Q: What does r2SCAN+rVV10 give for Sn3Si11 in No. 160?
A: The theoretical lowest direct bandgap is 0.484 eV.

Q: What does DFT-HSE06 give for IrLiTe2 in No. 194?
A: The theoretical lowest direct bandgap is 1.292 eV.

Q: What does DFT-PBEsol give for ordered Mg0.5Cd0.25Zn0.25Se0.5S0.5 in No. 5?
A: The theoretical lowest direct bandgap is 1.887 eV.

Q: What does r2SCAN0 give for BeCd2STe2 in P63mc (on the lattice of BeZn2STe2)?
A: The theoretical lowest direct bandgap is 2.369 eV.

Task: estimate the DFT-HSE06 result for Sc2S3 in C2/m.
Answer: theoretical lowest direct bandgap 2.530 eV
As measured, Sc2S3 (Fddd) has a band gap of 2.8 eV.

Task: estimate the DFT (LDA) result for B1 InN.
Answer: theoretical lowest direct bandgap 1.158 eV
Measurements on InN (P63mc) find a band gap of 0.69 eV.

Task: estimate the DFT-HSE06 result for ZrS2 in R-3m (on the lattice of ZrSe2).
Answer: theoretical lowest direct bandgap 2.592 eV

Task: estimate the DD-r2SCANH result for CdK2SiO4 in No. 82.
Answer: theoretical lowest direct bandgap 6.817 eV

Task: estimate the r2SCAN+D3(BJ) result for As2ZrO5 in Cmc21.
Answer: theoretical lowest direct bandgap 3.060 eV

Task: estimate the DFT-HSE06 result for SrSiF6 in No. 225 (constrained to the SrTiF6 lattice).
Answer: theoretical lowest direct bandgap 8.689 eV

Q: What does DFT-HSE06 give for CsBr2 in No. 12 (constrained to the FrBr2 lattice)?
A: The theoretical lowest direct bandgap is 3.315 eV.

Q: What does GW (G₀W₀@r2SCAN) give for CaO2 in No. 15 ((001) biaxial strain, ε = -1.5%)?
A: The theoretical lowest direct bandgap is 6.262 eV.

Q: What does DFT-HSE06 give for Cd3ZnSe2Te2 in R3m?
A: The theoretical lowest direct bandgap is 1.094 eV and the reciprocal of the direction-averaged inverse hole effective mass is 0.294 mₑ.

Task: estimate the BLYP result for Al2O3 in No. 194.
Answer: theoretical lowest direct bandgap 4.177 eV
As measured, Al2O3 (α, R-3c) has a band gap of 8.8 eV (direct).

Task: estimate the DFT (LDA) result for Cd2Sn2S3Se in Cm.
Answer: theoretical lowest direct bandgap 1.366 eV

Q: What does PBEsol+D3(BJ) give for Al2GaP2Sb in No. 119 (external pressure of 1 GPa)?
A: The theoretical lowest direct bandgap is 1.058 eV.

Task: estimate the sX-LDA result for ordered Cs0.5Na0.5CdSb in No. 164 (remark: doubtful: the gap is so narrow that the bands may be crossed or inverted).
Answer: theoretical lowest direct bandgap 0.133 eV

Q: What does M11-L give for BeO in No. 223 (external pressure of 5 GPa)?
A: The theoretical lowest direct bandgap is 5.237 eV.
Measurements on BeO (wurtzite, P63mc) at ambient pressure find a band gap of 10.6 eV.

Q: What does DFT-PBEsol give for ordered Sc0.25In0.25Al0.5N in No. 166 ((0001) biaxial strain, ε = -3.6%)?
A: The theoretical lowest direct bandgap is 1.965 eV.

Q: What does vdW-DF-cx give for Zn6MgSe5Te2 in No. 160?
A: The theoretical lowest direct bandgap is 0.269 eV.

Task: estimate the DD-r2SCANH result for B3 BeS.
Answer: theoretical lowest direct bandgap 7.625 eV

Task: estimate the DFT-r2SCAN result for Y2SSe2 in No. 12 (constrained to the Sc2SSe2 lattice).
Answer: theoretical lowest direct bandgap 1.561 eV

Q: What does DFT-HSE06 give for MgPb4Se5 in No. 166?
A: The theoretical lowest direct bandgap is 0.860 eV and the reciprocal of the direction-averaged inverse hole effective mass is 0.155 mₑ.

Q: What does DD-r2SCANH give for NbSc2LiO6 in No. 146?
A: The theoretical lowest direct bandgap is 6.424 eV.